compound  space group  theory  remark  highest Γ-point phonon frequency [cm^-1]  experimental value
C17H10N5O8Te4  No. 2  r2SCAN+D3(BJ)  without LO-TO splitting  3299  -
TaRuPd4  F-43m  SevenNet-0 (machine-learned potential)  without LO-TO splitting  377  -
Ag7Cu  P4/mmm  GFN1-xTB (tight binding)  without LO-TO splitting  167  -
Mg2Pb3S3Se2  No. 44  MACE-MPA-0 (machine-learned potential)  without LO-TO splitting  267  -
Ba2P2O7  C2/m  MACE-MPA-0 (machine-learned potential)  without LO-TO splitting  1024  -
MgTl2Se4  No. 111  PBEsol  without LO-TO splitting  291  -
WFe5  No. 189  EAM (force field)  without LO-TO splitting  276  -
CS2  P42/mnm  r2SCAN+rVV10  without LO-TO splitting  1538  CS2 (Cmce): highest zone-centre phonon 1530 cm⁻¹ (ATR infrared)
Hf3ZrSi2Te2  No. 156  PBEsol  without LO-TO splitting  395  -
Cd6S2Se3Te  No. 8  Stillinger-Weber (force field)  without LO-TO splitting  354  -
NiAg6  No. 139  MACE-MPA-0 (machine-learned potential)  without LO-TO splitting  175  -
Ba3As2S8  No. 164  PET-MAD-S 1.6+D3(BJ) (machine-learned potential)  without LO-TO splitting  454  -